Simulation summary

We ran LDA on the Pt-Ag compound PtAg8 (I4/mmm) and found that its volume per atom is 16 Å³/atom.
When the Ta-Co compound Ta2Co (I4/mcm) is calculated with HSE03 (remark: without LO-TO splitting), the top zone-centre optical mode is 328 cm^-1.
We ran SevenNet-0+D3(BJ) (machine-learned potential) on RuNO2F6 (Cmmm) (at 1.5 GPa) (remark: without LO-TO splitting) and found that its top zone-centre optical mode is 2508 cm^-1.
We ran r2SCAN on strontium silicide (SrSi) (R-3m) and found that its volume per atom is 31 Å³/atom. In the lab, SrSi (Cmcm) shows a volume of 27.64 Å³/atom (diffraction).
We ran PBEsol on zirconium molybdenum ruthenium silicide (Zr3MoRu2Si3) (Amm2) and found that its Debye temperature from elastic constants is 502.2 K.
When CdZn3Se2Te2 (R3m) is calculated with PET-OMat-S (machine-learned potential), the lowest zone-centre optic mode frequency (negative when imaginary) is 27.32 cm^-1.
When K2HgSiSSe3 (Cm) is calculated with PBEsol, the ΔEf is -0.7 eV/atom.
We ran BEEF-vdW on CoAl3 (Cmcm) and found that its D(E) averaged from about 0.2 eV below to about 0.2 eV above EF is 0.472 states/eV per atom.
When the Hf-Ta-Rh compound HfTaRh2 (P-1) is calculated with PET-OMat-S (machine-learned potential), the ΔEf is -0.6 eV/atom.
We ran PET-OMAD-S+D3(BJ) (machine-learned potential) on indium gallium arsenide (In4GaAs5) (Imm2) and found that its ΔEf is -0.1 eV/atom.
We ran PET-OMAD-S+D3(BJ) (machine-learned potential) on Y2Sc2AlN5 (R3m) (-1% uniaxial strain along [1-100]) and found that its lowest zone-centre optic mode frequency (negative when imaginary) is 107.0 cm^-1.
When TiSHI (R3m) is calculated with PET-OMat-S+D3(BJ) (machine-learned potential), the bulk elastic modulus is 56 GPa.